Calculated properties

| Formula | Space group | Case | Functional | Result | experiment |
|---|---|---|---|---|---|
| IrCo2Pt | I-4m2 | - | DFT-PBEsol | lattice constant a 3.666 Å; lattice constant c 7.449 Å; density 16.76 g/cm³; mean distance to the nearest neighbour 2.592 Å; shortest distance from Pt to its first shell of neighbours 2.592 Å; longest distance from Pt to its first shell of neighbours 2.613 Å | - |
| HfWMo2N4 | P2/m | - | DFT-PBE | lattice constant a 4.992 Å; lattice constant b 2.926 Å; lattice constant c 5.776 Å; density 12.01 g/cm³; mean distance to the nearest neighbour 2.193 Å; β of the conventional cell 90.17 ° | - |
| Ba2CdGeO5 | Pmm2 | at 12 GPa | DFT (r2SCAN) | lattice constant a 4.008 Å; lattice constant b 8.058 Å; lattice constant c 4.188 Å; density 6.626 g/cm³; mean distance to the nearest neighbour 2.056 Å; shortest distance from O to its first shell of neighbours 1.724 Å | - |
| CuAu-I-type Ga2SbAs | - | (001) in-plane biaxial strain of +0.5% | DFT-PBE | lattice constant a 4.256 Å; lattice constant c 5.958 Å; density 5.171 g/cm³; mean distance to the nearest neighbour 2.570 Å; shortest distance from As to its first shell of neighbours 2.541 Å; longest distance from As to its first shell of neighbours 2.541 Å | - |
| Zr2TiVSi4 | Pmmm | under an applied pressure of 5 GPa | DFT-PBE | lattice constant a 3.665 Å; lattice constant b 4.459 Å; lattice constant c 7.525 Å; density 5.315 g/cm³; mean distance to the nearest neighbour 2.576 Å; shortest distance from Ti to its first shell of neighbours 2.528 Å | - |
| Sm3Co3Ga | Cmcm | - | DFT-PBE | lattice constant a 4.205 Å; lattice constant b 10.10 Å; lattice constant c 13.06 Å | - |
| Ni9Al3C | P4/mmm | at 6 GPa | DFT-PBE | lattice constant a 3.674 Å; lattice constant c 10.40 Å; density 7.347 g/cm³; mean distance to the nearest neighbour 2.219 Å; shortest distance from Al to its first shell of neighbours 2.449 Å; longest distance from Al to its first shell of neighbours 2.656 Å | - |
| BePb4SSe4 | I4mm | under an applied pressure of 1.5 GPa | rev-vdW-DF2 | lattice constant a 4.221 Å; lattice constant c 29.01 Å; density 7.618 g/cm³; mean distance to the nearest neighbour 2.630 Å; shortest distance from Se to its first shell of neighbours 2.239 Å; longest distance from Se to its first shell of neighbours 2.991 Å | - |
| orthorhombic perovskite lanthanum manganite | - | (001) in-plane biaxial strain of -1.6% | DFT (r2SCAN) | lattice constant a 5.449 Å; lattice constant b 7.714 Å; lattice constant c 5.621 Å; density 6.799 g/cm³; mean distance to the nearest neighbour 2.066 Å; shortest distance from La to its first shell of neighbours 2.415 Å | LaMnO3 (orthorhombic perovskite O' (orbital ordered), Pnma): a = 5.735, c = 5.527 Å (powder, 300 K, Pnma setting, joint neutron and X-ray Rietveld refinement, on the paper's own axes); unstrained LaMnO3 (Pnma): density = 6600 kg/m³, or 6.6 g/cm³ (298 K, from lattice constants) |
| YCr9Si4 | I4/mcm | - | DFT-PBE | lattice constant a 7.981 Å; lattice constant c 11.78 Å | - |
| MoO3 | - | sheet | DFT-PBE | lattice constant a 3.679 Å; lattice constant b 3.930 Å; mean distance to the nearest neighbour 1.766 Å; height between the outermost atoms 6.384 Å | - |
| Mg2Cd4Se3Te3 | P3m1 | - | DFT-PBEsol | lattice constant a 4.431 Å; lattice constant c 21.67 Å; density 5.039 g/cm³; mean distance to the nearest neighbour 2.674 Å; shortest distance from Te to its first shell of neighbours 2.746 Å; longest distance from Te to its first shell of neighbours 2.823 Å | - |